First-principles data

- TiFr2F6 in P63mc, No. 186: HSE06 hybrid DFT atomic volume 21.6 Å^3/atom
- BiSeI in Pnma, No. 62: an optimally tuned hybrid (PBE-based) tuned fraction of short-range exact exchange 32.7 %, ⟨r²⟩ − ⟨r⟩² of the Wannier function used for tuning 3.18 Å²
- P2H3I4Cl in P1, No. 1: HSE06 hybrid DFT calculated VBM–CBM gap 2.65 eV
- BaLaTa2N5 in P4/mmm: r2SCAN meta-GGA modulus of rigidity 93 GPa, Young's modulus E 239 GPa
- Ti6Co8Ge3Si3 in P3m1: r2SCAN meta-GGA atomic volume 13.2 Å^3/atom
- ZnCuLi4O4 in Pmm2, No. 25: r2SCAN meta-GGA ρ 3.87 g/cc
- NaLuC2O6 in C2/c, No. 15: PBE0 calculated VBM–CBM gap 7.04 eV
- stillwellite-type SrBPO5: PBE0 DFT-PBE0 energy gap E_g 8.18 eV
- Ni2BeF6 in P42/mnm, No. 136: r2SCAN meta-GGA ρ 4.56 g/cc, formation energy ΔE_cp relative to the most competing phases 118 meV atom⁻¹, cohesive energy 4.60 eV/atom
- LiCa2Pt in Fm-3m: DFT (PBE) atomic volume 23.2 Å^3/atom
- ordered Na0.8Li0.2F in R-3m, No. 166: r2SCAN meta-GGA high-frequency dielectric constant ε_∞ (r2SCAN) 1.85
- InNi in P6/mmm, No. 191: BEEF-vdW magnetization M 0.00 μB per atom
- AgHgOBr in Pmma: r2SCAN+rVV10 formation enthalpy -0.38 eV/atom
- Tc2OsC in P3m1: r2SCAN meta-GGA magnetization M 0.00 μB per atom
- Zr3Np2Si4 in P21, No. 4: r2SCAN meta-GGA largest local moment 3.68 μ_B, saturation magnetic polarisation J_s 0.61 T, absolute value of the spin polarization at E_F 3 %, energy gain of the FM state over the most stable alternative spin configuration 22 meV per magnetic atom
- Rb2AgFeF6 in Fm-3m: r2SCAN+U magnetization M 0.00 μB per atom
- CsCdNbS4 in I-4: r2SCAN meta-GGA calculated minimum direct band gap 2.63 eV
- ZrFe2O3F4 in Pmna, No. 53: DFT (PBE) formation enthalpy -2.29 eV/atom
- Ni4YCe in F-43m, No. 216, spin-restricted: r2SCAN meta-GGA bulk modulus B 130 GPa
- Sr2VWO6 in I4/m: r2SCAN+U largest local moment 1.48 μ_B, saturation magnetic polarisation J_s 0.00 T
- ZnYSi in I-4m2, No. 119, spin-restricted: r2SCAN meta-GGA formation enthalpy -0.69 eV/atom
- Fe3Cr7O16 in Pm: r2SCAN+U ρ 4.89 g/cc, formation energy ΔE_cp relative to the most competing phases 52 meV atom⁻¹, D(E_F) 0.13 per eV per atom
- rhombohedral MnNiLa2O6: r2SCAN meta-GGA largest local moment 2.63 μ_B, saturation magnetic polarisation J_s 0.50 T, energy gain of the FM state over the most stable alternative spin configuration 25 meV per magnetic atom [observed: MnNiLa2O6 (P21/c): saturation moment per atom = 0.439 μB (polycrystal, 5 K, magnetization up to 5 T); MnNiLa2O6 (double perovskite): ordered moment = 3 μB (ceramic, for Mn, neutron diffraction)]
- half-Heusler ZrCoSb in F-43m: DFT (PBE) magnetization M 0.00 μB per atom
- B3SeS4 in P21/m, No. 11: DD-r2SCANH with spin-orbit coupling difference between the lowest direct and fundamental band gaps (E_dir − E_g) in DD-r2SCANH 0.04 eV
- FeMgO3 in R3, No. 146, element: Fe: PBEsol+U+V mean U_LR 7.16 eV, mean extended Hubbard parameter V for metal–ligand pairs (linear response) 1.32 eV, d-projected weight at the valence-band maximum (VBM) within PBEsol+U+V 12 %
- KTiF4 in P4/mmm: HSE06+D3 magnetization M 0.00 μB per atom
- RbScCl3 in Pnma: r2SCAN meta-GGA atomic volume 27.1 Å^3/atom
- Sc4N2S3 in C2/m, No. 12: r2SCAN meta-GGA clamped-ion dielectric permittivity ε(∞) 6.93, minimum optical phonon frequency at q = 0 134 cm⁻¹, highest Γ-point phonon frequency including LO–TO splitting 794 cm⁻¹
- Co2MgP2 in I4/mmm, No. 139: r2SCAN meta-GGA formation enthalpy -0.58 eV/atom
- OsV3 in Fm-3m, No. 225: r2SCAN meta-GGA magnetization M 0.00 μB per atom
- VCoLiF7 in P-1, No. 2, element: Li: r2SCAN+U hull distance of the fully Li-depleted structure 63 meV atom⁻¹